When tetragonal zircon bismuth vanadate (+1.5% isotropic strain within the (001) plane) is calculated with vdW-DF-cx (remark: without LO-TO splitting), the highest optical phonon frequency at Γ is 845 cm-1. When unstrained BiVO4 (I41/amd) is measured, the highest zone-centre phonon is 858 cm⁻¹ (Raman).
We ran LDA on ordered Ge0.1Sn0.9 in R3m and found that its mean atomic volume is 31.8 Å³ per atom.
When Mg2Cd5Te7 in Imm2 is calculated with r2SCAN, the bulk modulus is 39 GPa.
When BaCd5 in P6/mmm (keeping the BaAg5 lattice) is calculated with r2SCAN, the direction-averaged Drude plasma frequency is 5.285 eV, the intraband plasma frequency ωp (E ∥ ab) is 4.981 eV, the c-axis unscreened plasma energy is 5.846 eV, the bulk resistivity × MFP, directional mean is 15.16 10⁻¹⁶ Ω m², the in-plane ρλ product is 16.56 10⁻¹⁶ Ω m² and the c-axis resistivity–mean free path product is 12.98 10⁻¹⁶ Ω m².
When AgBiSnS4 in Imma is calculated with PET-OMAD-S (machine-learned potential) (remark: without LO-TO splitting), the highest optical phonon frequency at Γ is 307 cm-1.
When PdAu3 in I4/mmm is calculated with r2SCAN, the ρ(300 K) is 2.5 uOhm cm.
When SrYNO in P4/mmm is calculated with PBEsol, the heat of formation is -2.20 eV per atom.
When Hf4RhAg in P4/mmm is calculated with HSEsol, the calculated band gap is 0.00 eV.
We ran r2SCAN+D3(BJ)+SOC on AgAlSTe in Cc and found that its effective mass of electrons is 0.18 mₑ.
When Hf2S4BrCl3 in P1 is calculated with r2SCAN+D3(BJ), the heat of formation is -1.62 eV per atom.
We ran LAK on Hg3HfTi2N6 in C2/m (remark: doubtful: it includes the strain energy of another functional's geometry) and found that its heat of formation is -0.53 eV per atom.
When In2Al3GaAs4Sb2 in Cm is calculated with PBEsol, the mean atomic volume is 26.5 Å³ per atom.
When Ag3Cu2In in P-6m2 is calculated with mBEEF, the mean density of states in a window of roughly ±0.2 eV centred on EF is 0.229 states/eV per atom.
We ran r2SCAN on Cd2SePo in I-42d and found that its heat of formation is -0.55 eV per atom.
We ran B3LYP on cadmium gallate in P-42m and found that its calculated smallest valence-to-conduction band gap at the same k-point is 3.272 eV. When CdGa2O4 (Fd-3m) is measured, the band gap is 3.5 eV (powder, diffuse reflectance).
When rhombohedral copper scandium oxide is calculated with PET-MAD-S 1.6 (machine-learned potential), the orientation-averaged phonon thermal conductivity at room temperature is 25.55 W/m-K, the phonon thermal conductivity perpendicular to the c-axis at room temperature is 19.37 W/m-K, the κL,c(300 K) is 37.92 W/m-K and the κl,avg (300 K, no isotope scattering) is 26.09 W/m-K.
When CaZn2TeO6 in R3 is calculated with RPA@r2SCAN, the heat of formation is -1.90 eV per atom.
We ran r2SCAN on InGaAlPTe3 in Cm and found that its heat of formation is -0.45 eV per atom.
We ran PBEsol on Sr6As3ICl2 in C2/m and found that its hole effective mass (harmonic mean over directions) is 0.567 mₑ, its G_VRH is 17.92 GPa, its E_VRH is 44.82 GPa, its max. Γ phonon freq. (computed cell) is 180.1 cm-1, its formation energy referenced to the R-3m phases of Sr2AsCl and Sr2AsI is 14.58 meV per atom and its Poisson's ratio (Voigt–Reuss–Hill average) is 0.251.
When B2 ZnY in Pm-3m is calculated with PET-OMAD-S (machine-learned potential), the G_VRH is 30.30 GPa, the E_VRH is 77.68 GPa, the second-order elastic constant C11 is 83.12 GPa, the second-order elastic constant C12 is 47.38 GPa, the second-order elastic constant C44 is 43.16 GPa and the Poisson's ratio (Voigt–Reuss–Hill average) is 0.282. In experiments on ZnY (Pm-3m), the C11 is 94 GPa, the C12 is 46.5 GPa (single crystal, single-crystal measurement) and the C44 is 47.3 GPa (single crystal, single-crystal measurement).
When CaScCu2Ge2 in P-3m1 is calculated with HSE06, the lowest optical phonon frequency at Γ (imaginary shown as negative) is 44.40 cm-1.
When PtNiCuAl3 in P4mm is calculated with MACE-MPA-0 (machine-learned potential), the second-order elastic constant C44 is 85.15 GPa, the Poisson's ratio (Voigt–Reuss–Hill average) is 0.379, the polycrystalline P-wave velocity is 5.170 km/s, the speed of sound (shear waves, polycrystal) is 2.283 km/s and the Debye characteristic temperature from elastic data is 324.9 K.
We ran PBEsol+D3 on thiophosphoryl fluoride in Pmn2_1 and found that its lowest optical phonon frequency at Γ (imaginary shown as negative) is 18.64 cm-1.
We ran LDA on magnesium germanium phosphide in I-42d (uniaxial [001] strain of +0.8%) and found that its mean atomic volume is 21.5 Å³ per atom.